Computed values

Formula, Space group, Functional, Result, experiment
InLaSe2, Fm-3m, HSEsol, calculated lowest direct bandgap 1.04 eV; calculated density 6.82 g/cm3; E_compound − E_competing phases 235 meV per atom, -
CsLi3Se4Zn2, P-3m1, DFT-HSE06, calculated lowest direct bandgap 2.20 eV, -
Cs4HfSe4, P-421c, DFT-PBE, calculated lowest direct bandgap 2.57 eV, -
SrTiF6, Fm-3m, PBE0, calculated lowest direct bandgap 8.02 eV; calculated density 2.63 g/cm3; E_compound − E_competing phases -100 meV per atom, -
CsI5La2, I4/mcm, DFT-HSE06, calculated lowest direct bandgap 0.83 eV, -
AsCrCuO5, Pnma, DFT-r2SCAN, calculated lowest direct bandgap 0.67 eV, -
BiLuTe3, R3m, DFT-HSE06, calculated lowest direct bandgap 1.42 eV, -
ORb2SZn, Cmc21, DFT-PBE, calculated lowest direct bandgap 1.65 eV, -
H2MoO4, Cmc21, r2SCAN+D4, calculated lowest direct bandgap 2.99 eV, -
BiBrGdI5, P1, r2SCAN+rVV10, calculated lowest direct bandgap 2.66 eV, -
F2ORu, Pm, r2SCAN+rVV10, calculated lowest direct bandgap 0.81 eV, -
BiO4Ta, Cmc21, r2SCANh, calculated lowest direct bandgap 4.31 eV; calculated density 9.11 g/cm3; E_compound − E_competing phases 25 meV per atom, "BiO4Ta (phase not stated): density 9.149 g/cm³ (from XRD lattice parameters); BiO4Ta (P-1): band gap 3.06 eV (powder, UV-vis diffuse reflectance)"